crystal, space group, system, method, semilocal ionisation energy [eV], semilocal electron affinity [eV], observed
ZnPdF6, R-3, (01-12) surface, r²SCAN+rVV10, 9.66, 7.46, -
gold indium oxide (AuInO2), P63/mmc, "(10-10) surface plane, against: TiO2", DFT (r2SCAN), 5.43, 5.14, -
rubidium copper arsenide (Rb3Cu3As2), R-3m, (0001) surface plane, r²SCAN+rVV10, 2.05, 0.46, -
(001)-oriented I-Cu2WS4 surface, I-42m, -, r²SCAN+rVV10, 5.84, 4.23, -
wurtsalt ZnZrN2, P3m1, "(11-20) surface, atoms: as cut", r²SCAN+rVV10, 4.69, 2.22, -
LiInF4, Pbcn, (010) surface, r²SCAN+rVV10, 9.48, 4.30, -
thallium bismuth oxide (TlBiO2), C2/c, (010) surface plane, DFT (r2SCAN), 4.58, 2.82, -
(100)-oriented orthorhombic GeS surface, -, -, r²SCAN+rVV10, 4.96, 3.67, "GeS (Pnma): electron affinity = 4.11 eV (photoemission ionisation energy minus band gap); GeS (orthorhombic (GeS-type, Pnma)): ionisation energy = 5.7 eV (photoemission)"